Calculated properties

## ordered PbGe0.4Si0.6 (space group R3m)
LAK results
remark: doubtful: it includes the strain energy of another functional's geometry
E_f: 0.35 eV/atom

## zinc-blende gallium monoarsenide, +2.4% strain applied along the [111] axis
SG4 results
average volume per atom: 22.9 Å^3/atom
measured: unstrained GaAs (F-43m): volume 22.59 Å³/atom (diffraction)